First-principles data

- Sn2SeTe (space group Cm, No. 8): r2SCAN calculated band-gap energy 0.48 eV
- IrTiSi (space group P-62m, No. 189): LDA mean density of states in a window of roughly ±0.2 eV centred on EF 0.690 states/eV per atom
- AlAuAg2 (space group P4/mmm, No. 123): LDA calculated band-gap energy 0.00 eV
- Ru2Te3 (space group R-3, No. 148): PBEsol mean density of states in a window of roughly ±0.2 eV centred on EF 0.777 states/eV per atom
- HfZrCo2B6 (space group C2/m), on the lattice of HfTiCo2B6: r²SCAN+rVV10 mean density of states in a window of roughly ±0.4 eV centred on EF 0.195 states/eV per atom
- Zr2MnRh (space group Immm): r²SCAN-L (remark: doubtful: it includes the strain energy of another functional's geometry) E_f -0.44 eV/atom
- Ni3Rh (space group Pmmn, No. 59): LDA (remark: doubtful: it includes the strain energy of another functional's geometry) E_f 0.06 eV/atom
- C14H12N2O4 (space group P-1, No. 2), -0.8% biaxial strain parallel to (001): HSE06+D3 V/N 9.4 Å³/atom; vs observed: unstrained C14H12N2O4 (P-1): volume = 9.71 Å³/atom (173 K, diffraction)
- Bi2FeSrO6 (space group R3, No. 146), under uniaxial strain of +3% in the [0001] direction, other dimensions fixed: r2SCAN largest on-site spin moment 4.045 μ_B, elastic strain energy 4.739 meV per atom, applied uniaxial stress (σ > 0 for tension) 3.893 GPa
- Mo2O2ICl7 (space group P1), +0.75% biaxial strain in the (100) plane: rev-vdW-DF2 electron band mass 1.32 m0
- Pd2USi2 (space group I4/mmm, No. 139): LDA V/N 16.0 Å³/atom; vs observed: volume = 17.67 Å³/atom (diffraction)
- MoTe2, two-dimensional structure: AM05 mean density of states in a window of roughly ±0.2 eV centred on EF 0.222 states/eV per atom
- GaSiP (space group R3m): BLYP hole effective mass (harmonic mean over directions) 0.214 m0
- SAsF3 (space group Pnma): vdW-DF-cx electron band mass 1.82 m0
- SnInAuTe4 (space group I-4, No. 82): r²SCAN+rVV10 electron band mass 0.07 m0
- BiS (space group P-3m1, No. 164), applied [1-100]–[0001] shear of +2.4%: r²SCAN+D3(BJ) (remark: doubtful) mean density of states in a window of roughly ±0.4 eV centred on EF 0.135 states/eV per atom
- Ni2RhCo7 (space group P3m1, No. 156): r2SCAN E_f 0.02 eV/atom
- Li4K2SbAs (space group Pmm2, No. 25), +0.75% biaxial strain parallel to (001): r2SCAN maximum distance from K to its first-shell neighbors 3.777 Å, strain along the (001) plane normal -0.741 %
- C6H4BClF3PO2 (space group C2/c): MS-B86bl (remark: doubtful: it includes the strain energy of another functional's geometry) E_f -0.65 eV/atom
- Ni2Zr (space group Fd-3m, No. 227): MACE-MPA-0 (machine-learned potential) V/N 14.0 Å³/atom; vs observed: volume = 13.84 Å³/atom (diffraction)
- Ge2SiC (space group R3m): HSE06 E_f 0.48 eV/atom
- UAs2 (space group P4/nmm, No. 129): TASK mean density of states in a window of roughly ±0.2 eV centred on EF 1.090 states/eV per atom, spin polarization near the Fermi level 78.80 %, largest on-site spin moment 1.798 μ_B; vs observed: ordered moment = 1.61 μB (for U, neutron diffraction)
- CdAg7 (space group Fmmm, No. 69), lattice fixed to that of Ag7In: PET-OMAD-S (machine-learned potential) bulk modulus B 103 GPa
- RhTi8 (space group I4/mmm, No. 139): PBEsol V/N 15.8 Å³/atom
- CuNbO3 (space group C2/m), +0.5% uniaxial strain along [001]: r2SCAN V/N 13.8 Å³/atom; vs observed: unstrained CuNbO3 (C2/m): volume = 13.54 Å³/atom (diffraction)
- Sn5S2SeTe2 (space group R-3m, No. 166): PET-OMAD-S (machine-learned potential) E_f -0.38 eV/atom
- Sn2ZnMgAs4 (space group Fmm2, No. 42): SevenNet-0 (machine-learned potential) energy per atom referenced to the I-4 atomic arrangement -2.789 meV per atom
- Fe6W2SiGe3 (space group I4mm, No. 107), -2.4% biaxial strain parallel to (001): PBEsol V/N 11.4 Å³/atom
- PdHf3 (space group Pm-3n, No. 223): r²SCAN+SOC mean density of states in a window of roughly ±0.2 eV centred on EF 1.119 states/eV per atom
- SnCuO2 (space group C2/m, No. 12): optB88-vdW (remark: doubtful: the run may have ended in a false, metastable or unconverged electronic or spin state) V/N 17.7 Å³/atom
- Ga5AlB2N8 (space group P3m1), at 3 GPa: HSE06+BSE refractive index n at 589 nm with electron-hole interaction 2.331
- Fe2Y4Cd3 (space group P2/m, No. 10), treated as non-magnetic: AM05 (remark: doubtful: it includes the strain energy of another functional's geometry) E − EFM (reference started ferromagnetic) 51.77 meV per Fe atom